TASK predicts that Sn2Ge2SSe3 (space group Pm) (2 + 2 superlattice) has a directional harmonic mean hole mass ⟨1/mh*⟩⁻¹ of 0.363 m0.

PBE gives Y2AlN3 (space group P-3m1) a calculated electronic band gap of 0.52 eV.

PBE predicts that CdHgSSe (space group P222) (m/n superlattice, m = 2, n = 2) has a calculated electronic band gap of 0.00 eV.

LDA predicts that a free-standing 2D crystal of InGaS2 (bilayer, parallel stacking, S above a hollow site) (remark: doubtful) has an ionization potential (IP) of 5.77 eV.

PBEsol gives InGaAl2AsP2Sb (space group Pm) (1 + 1 superlattice) a density ρ of 4.258 g/cm³, an average distance from each atom to its closest neighbor of 2.450 angstrom, a unit cell dimension a of 7.063 angstrom, a cell parameter along the b axis of 4.090 angstrom, a lattice parameter c of 7.109 angstrom and a lattice angle β of the conventional cell of 109.2 deg.

PBEsol predicts that ZnFeCo2 (space group P4/mmm) has a DOS within ~0.4 eV of EF of 0.820 states/eV per atom, a spin polarization near the Fermi level of -41.57 % and a largest local spin magnetic moment μ_spin of 2.685 μB.

Measurements on VO2 (phase not stated) find an optical gap of 0.6 eV (threshold of d-d transitions, semiconducting phase, optical absorption). LDA+U predicts that rutile VO2 (space group P4_2/mnm) has a calculated electronic band gap of 0.00 eV.

r2SCAN predicts that AlAg (space group Pbcm) (m/n superlattice, m = 2, n = 2) has an average distance from Al to its 12 nearest neighbors of 2.846 angstrom.

Measurements on LiTaO3 (R3c) find a volume of 10.56 Å³/atom (diffraction). SevenNet-0+D3(BJ) (machine-learned potential) gives LiTaO3 (space group R-3c) an average volume per atom of 10.7 Å³ per atom.

Experiment gives GaSb (F-43m) a formation enthalpy of -41.8 kJ/mol (298 K). PET-MAD-S 1.6 (machine-learned potential) predicts that wurtzite GaSb (space group P63mc) has a ΔEf of -0.22 eV atom⁻¹.

MACE-MPA-0 (machine-learned potential) gives Al4SbAsBi2 (space group P-4m2) (3 + 3 superlattice) an average volume per atom of 29.7 Å³ per atom.

PBEsol gives Zr2Ti2NbWN6 (space group P3m1) (m/n superlattice, m = 1, n = 1) a density ρ of 8.496 g/cm³, an average distance from each atom to its closest neighbor of 2.160 angstrom, a unit cell dimension a of 3.083 angstrom, a lattice parameter c of 15.18 angstrom, an average distance from Nb to its 6 nearest neighbors of 2.195 angstrom and an average distance from W to its 6 nearest neighbors of 2.158 angstrom.